Calculated properties

compound; space group; case; functional; remark; result; observed
antifluorite Mg2Ge; Fm-3m; (311) surface, 5.8 Å film; HSEsol; -; workfunction 4.2 eV; -
ferroelectric LiNbO3(11-20) slab; -; 10.3 Å film; GGA-PBE; -; calculated minimum direct band gap 3.162 eV; bulk LiNbO3 (R3c): smallest direct gap = 4.12 eV (optical absorption)
orthorhombic GeSe; -; -; r²SCAN+rVV10; -; calculated band gap 1.1 eV; band gap = 1.16 eV (orthorhombic)
4H-SiC; -; -; HSE03; -; calculated minimum direct band gap 4.167 eV; SiC (cubic, F-43m): smallest direct gap = 6.0 eV (300 K)
trigonal CdZnTe2(11-20) slab; #156; 6.6 Å film; LDA; doubtful: it includes the strain energy of another functional's geometry; surface energy 0.3 J m⁻²; -
W5Mo2; Fmmm; (100) surface, 6.4 Å film; r²SCAN; -; workfunction 4.2 eV; -
rhombohedral Au5As; #155; -; GGA-PBEsol; -; "cell length a 5.040 angstrom; cell parameter along the c axis 14.09 angstrom; mass per unit volume 17.03 g/cm³; mean nearest-neighbour (NN) spacing 2.880 angstrom; mean bond length at the As site for 12-fold coordination 2.899 angstrom"; -
KLaTi2O6; I-42m; -; GGA-PBEsol; without LO-TO splitting; highest Γ-point phonon frequency 801 cm⁻¹; -
tetragonal CeNi2Ge2(1 0 0) slab; #139; 8.2 Å film; GGA-PBEsol; -; "near-Fermi-level density of states (DOS, window half-width ≈ 0.2 eV) 1.619 states/eV per atom; spin polarization P close to the Fermi level 47.89 %; maximum local spin moment 0.665 Bohr magnetons"; -
monoclinic WMoS2Se2; #8; two-dimensional (2D) nanosheet, 2 layers; HSE06@PBE; -; calculated band gap 1.6 eV; WMoS2Se2 (alloy, P63/mmc): optical gap = 1.74 eV (nanostructure, UV-Vis absorbance)
Na3As-type Na3P; -; Te incorporated on the P sublattice (TeP), 1 in 6; WC; -; "calculated width of the largest electronic gap close to E_F 0.250 eV; calculated energy separation between the highest filled and lowest empty states 0.000 eV"; -
monoclinic Hf2SSe3; #6; two-dimensional (2D) nanosheet, 1 layer; LDA; -; CBM depth below vacuum 5.3 eV; -
TiW; Cmmm; -; GGA-PBEsol; -; "cell length a 3.139 angstrom; lattice constant b 4.509 angstrom; cell parameter along the c axis 4.418 angstrom"; -
monoclinic CoNiAl2; #4; -; GGA-PBEsol; -; shortest interatomic contact 2.368 angstrom; -
hexagonal TaHfC2; #187; -; optB88-vdW; -; near-Fermi-level density of states (DOS, window half-width ≈ 0.4 eV) 0.287 states/eV per atom; -
zinc-blende GaN; F-43m; -; r²SCAN; -; cell length a 4.498 angstrom; a = 4.52 Å (β)